{"formula": "CsNa2H3", "sg": "Immm", "case": "Pb substituting for Na, 1 in 18", "xc": "r2SCAN", "M_tot per cell [μB]": 1, "largest on-site spin moment [μB]": 0.068}
{"formula": "LaCoSb₂", "sg": "P4/nmm", "xc": "PBEsol", "density of states within about 0.2 eV of the Fermi energy [states/eV per atom]": 0.596, "spin polarization near the Fermi level [%]": 13.33, "largest on-site spin moment [μB]": 0.818}
{"formula": "Ba₂SrCaSeS₃", "sg": "Pm", "xc": "PET-MAD-S 1.6 (machine-learned potential)", "isotropic aggregate V_S [km s⁻¹]": 2.743, "Θ_D (elastic) [K]": 291.9}
{"formula": "Ta₅Mo₄Ni", "sg": "P4/mmm", "xc": "SevenNet-0 (machine-learned potential)", "heat of formation [eV per atom]": -0.27}
{"formula": "Y₅Ru₄Ga", "sg": "P4/mmm", "case": "(101) surface, 13.3 Å film", "xc": "GAM", "remark": "doubtful: it includes the strain energy of another functional's geometry", "surface energy γ [J/m^2]": 1.96}
{"formula": "RuRh₃Al₄", "sg": "Pmmm", "case": "neutral Ru-on-Rh antisite (site 1 of 2), 32-atom cell, from the pure elements", "xc": "r²SCAN+D3(BJ)-ATM", "defect formation energy [eV]": 0.73}
{"formula": "KNaEuNbO5", "sg": "P4/nmm", "case": "Ru substituting for Nb, 1 in 4", "xc": "PBEsol", "calculated largest gap near E_F [eV]": 0.883, "calculated electronic gap between occupied and empty levels [eV]": 0.000}
{"formula": "VMoSb4", "sg": "Cm", "case": "Nb substituting for Mo, 1 in 6", "xc": "MACE-MPA-0 (machine-learned potential)", "ΔE_sub [eV]": -0.67}
{"formula": "YZnIn6", "sg": "P4/mmm", "case": "Pb substituting for In (site 1 of 2), 1 in 24", "xc": "OFR2", "remark": "doubtful: it includes the strain energy of another functional's geometry", "ΔE_sub [eV]": 0.14}
{"formula": "MgTe (magnesium telluride)", "sg": "F4̄3m", "case": "Ge-for-Te substitution, 1 in 16", "xc": "r2SCAN", "M_tot per cell [μB]": 2, "largest on-site spin moment [μB]": 0.712}
{"formula": "Sc₃TaNb₂C₆", "sg": "C2/m", "xc": "r2SCAN", "average volume per atom [Å³ per atom]": 11.7}
{"formula": "Sc₅S₂", "sg": "C2/c", "xc": "SevenNet-0 (machine-learned potential)", "heat of formation [eV per atom]": -1.12}
{"formula": "zinc-blende InSb", "sg": "F-43m", "case": "Ta substituting for In, 1 in 16", "xc": "HSE06", "remark": "doubtful: a hybrid seldom loses a moment, so this one has probably kept a false state from its start", "calculated largest gap near E_F [eV]": 0.457, "M_tot per cell [μB]": 0.000, "largest on-site spin moment [μB]": 0.000, "experiment": "undoped InSb (F-43m): band gap = 0.16 eV"}
{"formula": "Zr₃CN₂", "sg": "P6̄m2", "case": "neutral Zr vacancy defect (site 3 of 4), 36-atom cell, from the pure elements", "xc": "PET-OMat-S (machine-learned potential)", "defect formation energy [eV]": 7.47}
{"formula": "Pt₇Sn₃", "sg": "C2/m", "case": "(100) surface, 22.8 Å film", "xc": "N12", "vacuum work function [eV]": 4.18}
{"formula": "CaYPd6", "sg": "P4/mmm", "case": "neutral Y-on-Pd antisite (next to 4 Ca and 8 Pd), 32-atom cell", "xc": "r²SCAN-L", "density of states within about 0.4 eV of the Fermi energy [states/eV per atom]": 0.423}
{"formula": "InGa₅AsSb₅", "sg": "P3m1", "case": "neutral Sb-on-Ga antisite (site 5 of 5), 36-atom cell", "xc": "HSE06", "calculated electronic gap between occupied and empty levels [eV]": 0.000, "M_tot per cell [μB]": 0.000, "largest on-site spin moment [μB]": 0.000}
{"formula": "NbSe₂ (niobium diselenide)", "sg": "P6₃/mmc", "case": "Sc-for-Nb substitution (site 2 of 2), 1 in 12", "xc": "r²SCAN+SOC", "density of states within about 0.4 eV of the Fermi energy [states/eV per atom]": 0.568}
{"formula": "TiSiC₂", "sg": "P3m1", "case": "(112̄0) surface, 6.5 Å film", "xc": "PBEsol", "IP [eV]": 4.33}
{"formula": "SrY₂F₈", "sg": "P4/mmm", "case": "Cl-for-F substitution, 1 in 24", "xc": "B3PW91", "calculated largest gap near E_F [eV]": 7.970, "calculated electronic gap between occupied and empty levels [eV]": 7.970}
{"formula": "CdZn3Se4", "sg": "Amm2", "case": "Sb substituting for Se (next to 2 Cd and 2 Zn), 1 in 16", "xc": "r²SCAN+D4", "calculated largest gap near E_F [eV]": 0.256, "calculated electronic gap between occupied and empty levels [eV]": 0.229, "experiment": "CdZn3Se4 (alloy, F-43m): band gap = 2.46 eV (film, 15 K, photoluminescence)"}
{"formula": "AsP", "sg": "C2/m", "case": "ultrathin sheet, 3 layers", "xc": "HSE06+D3(BJ)", "calculated smallest valence-to-conduction band gap at the same k-point [eV]": 1.002, "experiment": "bulk AsP (alloy, Cmce): band gap = 0.23 eV (FTIR absorption)"}
{"formula": "YMn2Si2", "sg": "I4/mmm", "case": "(100) surface, 7.7 Å film", "xc": "HSE06", "remark": "doubtful", "vacuum work function [eV]": 4.14}
{"formula": "In₄FeRu₃Ga₄", "sg": "Imm2", "xc": "PET-OMat-S (machine-learned potential)", "polycrystalline shear modulus in the Voigt-Reuss-Hill approximation [GPa]": 32.37, "VRH-averaged elastic modulus E [GPa]": 85.90, "highest zone-center phonon frequency of the computed cell [cm⁻¹]": 246.8, "Poisson's ratio (Voigt–Reuss–Hill average)": 0.327, "longitudinal sound velocity v_l (polycrystalline) [km s⁻¹]": 3.774, "isotropic aggregate V_S [km s⁻¹]": 1.914}